Formula & Symmetry & System & Functional & Remark & Result & experiment \\
\hline
PbSnTe$_2$ & R$\bar{3}$m & - & r²SCAN+rVV10 & - & lattice thermal conductivity along a at 300 K by the Boltzmann equation in r2SCAN 1.15 W/(m K); lattice thermal conductivity along b at 300 K by the Boltzmann equation in r2SCAN 1.15 W/(m K); lattice thermal conductivity along c at 300 K by the Boltzmann equation in r2SCAN 1.11 W/(m K); free path beyond which half of the heat is carried at 300 K by the Boltzmann equation in r2SCAN 3.0 nm; mean lattice thermal conductivity with one isotope of each element at 300 K by the Boltzmann equation in r2SCAN 1.14 W/(m K); share of the heat-carrying phonons' scattering that is by four-phonon collisions at 300 K by the Boltzmann equation in r2SCAN 19.3 % & Pb0.5Sn0.5Te (alloy, Fm-3m): thermal conductivity 0.77 W/(m K) (295 K, less the electrons' part) \\
Pr3ZrSb5 & P63/mcm & - & DFT (r2SCAN) & - & ratio of the second-greatest to the greatest of the three principal plasma energies 0.41; share of sunlight that a flat surface absorbs 49 %; transmittance of daylight through a film 200 nm thick 0.00 %; plasmonic quality −ε1/ε2 at 555 nm 0.00; reflectance at 555 nm 53 %; contrast of the reflectance between polarisations at 555 nm 9 points & - \\
K$_2$TlGdI$_6$ & C2 & - & r²SCAN+rVV10 & - & bulk modulus 9 GPa & - \\
RaCa$_3$Ti$_4$O$_{12}$ & P4/mmm & - & r²SCANh & - & computed band gap with spin-orbit coupling 2.93 eV; density 5.13 g/cm³; energy above competing phases 62 meV/atom & - \\
TlUO$_3$ & Pm$\bar{3}$m & - & DFT (r2SCAN) & - & density 10.04 g/cm³; energy above competing phases -59 meV/atom; cohesive energy 5.98 eV/atom & - \\
Sc$_3$Fe$_7$B$_2$ & R$\bar{3}$m & (10$\bar{1}$1) surface plane & DFT (r2SCAN) & - & surface energy 2.28 J/m2 & - \\
Ag2MgGeSe4 & I-4 & - & Boltzmann equation in r²SCAN & - & share of the lattice thermal conductivity that is tunnelling between modes at 300 K by the Boltzmann equation in r2SCAN 25.29 %; ratio of the best direction's lattice thermal conductivity to the worst's at 300 K by the Boltzmann equation in r2SCAN 1.19; lattice thermal conductivity in its worst direction at 300 K by the Boltzmann equation in r2SCAN 0.45 W/(m K); mean width of the phonons, as a share of their frequency, at 300 K by the Boltzmann equation in r2SCAN 6.05 %; mean lattice thermal conductivity at 300 K by the Boltzmann equation in r2SCAN 0.51 W/(m K) & - \\
La$_3$N$_2$S & P$\bar{3}$m1 & - & DFT (r2SCAN) & - & density 6.37 g/cm³; energy above competing phases -3 meV/atom; cohesive energy 5.91 eV/atom; states at Fermi level 0.22 per eV per atom & - \\
Ni$_4$AlGe$_3$ & Cm & - & DFT (r2SCAN) & - & bulk modulus 155 GPa & - \\
CaPbTi$_2$O$_6$ & Pmc2$_1$ & - & DFT (r2SCAN) & - & density 6.14 g/cm³; energy above competing phases 21 meV/atom; cohesive energy 6.11 eV/atom & - \\
zinc silicate-II & - & - & r²SCANh & without LO-TO splitting & highest zone-center phonon 938 cm-1 & - \\
In$_3$Se$_2$ & R$\bar{3}$m & - & r²SCAN+rVV10 & - & density 5.55 g/cm³; energy above competing phases 134 meV/atom; cohesive energy 3.06 eV/atom; states at Fermi level 0.14 per eV per atom & - \\